Sc2O3 in R-3c, rhombohedral by DFT-LDA → calculated electronic band gap 4.16 eV [measured: Sc2O3 (Ia-3): band gap 6.0 eV (approximate)]
ordered Cd0.5Zn0.5Se in Pmn21, orthorhombic by DD-r²SCANH → calculated largest gap near EF 2.012 eV, calculated HOMO-LUMO energy gap ΔEHL 2.012 eV [measured: Cd0.5Zn0.5Se (alloy, F-43m): band gap 2.1 eV (experimental value quoted from Adachi's 2009 compilation)]
HfGeTe, (100)-cut slab, approx. thickness 10 Å, Pb instead of the outermost Ge by HSEsol+SOC → calculated electronic band gap 0.00 eV
MgAg2SiS4 in I-42m, tetragonal, neutral antisite magnesium on the silicon sublattice (Mg_Si), 32 atoms per supercell by r2SCAN meta-GGA (remark: doubtful: the moment doesn't fit the electron count, so bands are partly filled on this k-mesh) → total magnetization of the cell 1.563 μ_B, max. atomic spin moment ms 0.115 μ_B
MnFeGe in Pmmn, (010) surface, 5.7 Å film by GGA-PBEsol → N(E) within ~0.2 eV of EF 0.797 states/eV per atom, spin polarisation near the Fermi level -43.26 %, max. atomic spin moment ms 3.106 μ_B
SrAu6Si(10-10) surface in R-3m, rhombohedral, 3.9 Å thick film by vdW-DF2 → N(E) within ~0.2 eV of EF 0.258 states/eV per atom
ZrCd in P4/nmm by HISS → calculated electronic band gap 0.00 eV
Mg2C3 in C2/m by GGA-PBEsol → calculated largest gap near EF 1.656 eV, calculated HOMO-LUMO energy gap ΔEHL 1.656 eV